Gd₂O₃, (0001)-cut slab, around 12 angstroms thick, outermost oxygen swapped out for selenium | r2SCAN+D3(BJ)-ATM | VBM depth below vacuum 6.64 eV
alpha-SnSe in Pnma, sheet, 2 layers | rVV10 | VBM depth below vacuum 4.56 eV; vs measured: SnSe (orthorhombic (GeS-type, Pnma)): ionisation energy 4.92 eV ((100) face, XPS secondary cut-off)
HfO2 in Pca21, (100) surface, 10.4 Å film | vdW-DF-cx | VBM depth below vacuum 7.09 eV
HfSiO₄ in Cmmm, (010) facet, 9.8 Å thick film | BLYP | VBM depth below vacuum 6.65 eV
reidite (ZrSiO₄) in I4₁/a, (001) facet, 10.5 Å thick film | LDA | VBM depth below vacuum 7.74 eV
Mg₃SSe₂ in I4̄m2, (100) facet, 6.2 Å thick film | GGA-PBEsol | VBM depth below vacuum 5.89 eV
MgMnZn2Cl8, sheet | r²SCAN | VBM depth below vacuum 6.90 eV
PbSnSSe in R3m, (112̄0) facet, 6.3 Å thick film | WC | VBM depth below vacuum 4.25 eV